Simulation summary

Task: estimate the WC result for K2SiF2Cl4 in C2/m.
Answer: calculated band-gap energy 4.36 eV

Q: What does r2SCAN+SOC give for LuCuSi in P6_3mc, hexagonal (+1% isotropic strain within the (0001) plane)?
A: The cell volume per atom is 17.1 Å³ per atom.
When unstrained LuCuSi (P63/mmc) is measured, the volume is 17.33 Å³/atom (diffraction).

Task: estimate the LDA result for CoPS in Pmn21.
Answer: calculated band-gap energy 0.00 eV
In the lab, CoPS (pyrite-type derivative, tetragonal) shows a band gap of 0.4 eV (298 K).

Q: What does r2SCAN give for ordered AlP0.75As0.25 in Amm2, orthorhombic (-3% isotropic strain within the (010) plane)?
A: The lowest optical phonon frequency at Γ (imaginary shown as negative) is 89.74 cm^-1, the average lattice thermal conductivity at room temperature is 59.39 W/(m·K) and the isotopically pure lattice thermal conductivity κ_pure at room temperature, averaged over x, y and z is 59.39 W/(m·K).

Q: What does HSE06+D3(BJ) give for ordered Hf0.5Zr0.5S2 in P2/m, monoclinic (-1.6% isotropic strain within the (001) plane)?
A: The calculated band-gap energy is 1.53 eV.

Q: What does M06-HF give for AgAlSiS4 in I-4, tetragonal?
A: The calculated band-gap energy is 8.99 eV.

Q: What does PET-MAD-S 1.6 (machine-learned potential) give for Na3TaS4 in P-43m?
A: The lowest optical phonon frequency at Γ (imaginary shown as negative) is 75.76 cm^-1, the average lattice thermal conductivity at room temperature is 2.392 W/(m·K) and the isotopically pure lattice thermal conductivity κ_pure at room temperature, averaged over x, y and z is 2.395 W/(m·K).

Q: What does PBEsol give for CeIrPt in Imma, orthorhombic?
A: The lowest optical phonon frequency at Γ (imaginary shown as negative) is 40.81 cm^-1.

Task: estimate the PBEsol result for YLaSi2 in Amm2 (on the lattice of CaLaSi2).
Answer: ρ(300 K) 45.3 μΩ cm

Task: estimate the PBEsol result for HgZn3Te4 in P3m1.
Answer: lowest optical phonon frequency at Γ (imaginary shown as negative) 22.21 cm^-1

Q: What does AK13 give for Ca4ZnO5 in I4, tetragonal?
A: The calculated band-gap energy is 4.46 eV.

Task: estimate the r2SCAN result for RbAgC2 in P4/mmm.
Answer: unit cell dimension a 4.497 Å, lattice constant c 5.293 Å, theoretical density 3.372 g cm⁻³ and mean nearest-neighbour distance 1.937 Å